First-principles data

[r²SCAN] Ba4CoAu (space group C2/m), on the lattice of Ba4PtAu: bulk modulus K = 10 GPa
[PBEsol+DMFT] CoTi8Zn3 (space group #123): largest long-lived d-shell local moment in the paramagnetic state = 0.303 Bohr magnetons, highest instantaneous on-site magnetic moment of the d electrons = 1.698 Bohr magnetons, quasiparticle mass enhancement = 1.238
[optB88-vdW] wurtzite CdSe (space group P63mc), +2.4% uniaxial strain along [1-100]: theoretical direct gap E_g,dir = 0.372 eV; vs experimental value: unstrained CdSe (hexagonal, P63mc): band gap 1.7 eV
[r²SCAN] HgPb5S6 (space group #12), (001)-plane biaxial strain: -0.8%: strain energy = 0.817 meV/atom, half-trace of the in-plane stress tensor (compression negative) = -0.606 GPa
[DD-r2SCANH] cubic CaSiO3 perovskite (space group Pm-3m), at 3 GPa: theoretical direct gap E_g,dir = 8.645 eV
[PBEsol] AgGdO2 (space group #166): net magnetization = 1.75 μB per atom
[HSE12s] Nb2Ru3Ti2W (space group #99), 33% unlike-species pairs, P4mm ordering: theoretical band gap = 0.00 eV
[PBEsol] Co3Fe2Ge (space group #164): average DOS within approximately ±0.4 eV of the Fermi level = 0.966 states/eV per atom, spin polarisation in the vicinity of the Fermi level = -60.30 %, largest on-site spin moment = 2.760 Bohr magnetons
[r²SCAN] Ag6AuCu3 (space group #5): lattice parameter a = 4.850 angstrom, unit-cell parameter b = 14.12 angstrom, lattice constant c = 4.847 angstrom, mass density = 10.94 g/cc, mean nearest-neighbour distance = 2.744 angstrom, β (conventional cell) = 108.9 degrees
[BEEF-vdW] Y2CoPdC (space group P4/mmm), -1% biaxial strain in the (001) plane: volume = 17.6 Å3/atom
[MACE-MPA-0 (machine-learned potential)] CoNiPt6 (space group I4/mmm): volume = 14.6 Å3/atom
[r2SCAN+rVV10] Pb4S13Sb6 (space group #1), under 1 GPa: m_e* = 0.33 mₑ
[OFR2] gadolinium(III) fluoride (GdF3) (space group #176): net magnetization = 1.75 μB per atom; vs experimental value: GdF3 (Pnma): saturation moment per atom 1.75 μB (powder, 2 K, VSM magnetometry)
[MACE-MPA-0 (machine-learned potential)] Cd2MgSbBi (space group Cmc21): lowest optical phonon frequency at Γ (imaginary shown as negative) = 14.23 cm⁻¹
[PBEsol] FeCo4Pt (space group P6/mmm): bulk modulus K = 233 GPa
[MACE-MPA-0 (machine-learned potential)] La4OTl2 (space group #139): lowest optical phonon frequency at Γ (imaginary shown as negative) = 37.75 cm⁻¹
[rev-vdW-DF2] Ag2TeBr6 (space group R-3), R3 order with 33% unlike pairs: formation enthalpy = -0.40 eV atom⁻¹
[MACE-MPA-0 (machine-learned potential)] RhZn7 (space group #225): bulk modulus K = 94 GPa
[PBEsol] Hg3Se4Te2Zn3 (space group #156): formation enthalpy = -0.34 eV atom⁻¹
[MS2] InNTi2 (space group #160): average DOS within approximately ±0.2 eV of the Fermi level = 0.555 states/eV per atom, Fermi velocity averaged over the Fermi surface = 2.845 10⁵ m/s
[HSE06] Li2S6SrY3 (space group #12): bulk modulus K = 58 GPa
[rev-vdW-DF2] ZrSn2S2Se4 (space group Cm), at 1 GPa: volume = 24.4 Å3/atom
[mBEEF] Co3CuNb2 (space group #166): average DOS within approximately ±0.2 eV of the Fermi level = 1.159 states/eV per atom
[r²SCAN] B20 nickel monosilicide (space group #198): volume = 11.1 Å3/atom; vs experimental value: NiSi (Pnma): volume 12.10 Å³/atom (diffraction)
[PBEsol] potarite (HgPd) (space group #123), sheared by +1.5% between the [100] and [001] axes (remark: without LO-TO splitting): maximum zone-center phonon frequency (no LO-TO splitting) = 168 cm⁻¹
[r²SCAN] AlCTi2 MAX phase (space group #194), uniaxially strained by -2% along [1-100]: lattice parameter a = 3.012 angstrom, lattice constant c = 13.76 angstrom, mass density = 4.091 g/cc, mean nearest-neighbour distance = 2.280 angstrom, shortest C–X distance (X in the first shell) = 2.080 angstrom, maximum first-shell C–neighbour separation r_max = 2.102 angstrom; vs experimental value: unstrained AlCTi2 (P63/mmc): a = 3.06, c = 13.647 Å (powder XRD), density 4.11 g/cm³
[MACE-MPA-0 (machine-learned potential)] C5Si3W2 (space group #44), uniaxially strained by +3% along [010]: strain energy = 6.198 meV/atom, applied uniaxial stress (σ > 0 for tension) = 5.708 GPa
[HSE06] Cd2Sn3VZn (space group #12) (remark: not the ground state): net magnetization = 0.42 μB per atom
[r²SCAN] orthorhombic beryllium silicon nitride (space group #33), uniaxially strained by -0.8% along [010]: theoretical direct gap E_g,dir = 5.952 eV
[r²SCAN] tetragonal trizinc diphosphide, under 20 GPa: lattice parameter a = 7.584 angstrom, lattice constant c = 10.61 angstrom, mass density = 5.618 g/cc, mean nearest-neighbour distance = 2.244 angstrom, shortest Zn–X distance (X in the first shell) = 2.240 angstrom, maximum first-shell Zn–neighbour separation r_max = 2.418 angstrom; vs experimental value: Zn3P2 (P42/nmc) at ambient pressure: density 4.55 g/cm³ (288 to 298 K); Zn3P2 (tetragonal, P42/nmc) at ambient pressure: a = 8.1, c = 11.45 Å
[HSE06] Rb2PdH6 (space group Fm-3m), +1% biaxial strain in the (001) plane, other dimensions held (remark: doubtful): directionally averaged hole effective mass (harmonic mean) = 4.254 mₑ
[r²SCAN] diboron trioxide-I, relaxed from P31: mass density = 2.537 g/cc, mean nearest-neighbour distance = 1.368 angstrom, lattice parameter a = 4.347 angstrom, lattice constant c = 8.356 angstrom, minimum pair distance r_min around B sites = 1.366 angstrom; vs experimental value: density 2.56 g/cm³ (B2O3-I (hexagonal)), a = 4.336, c = 8.34 Å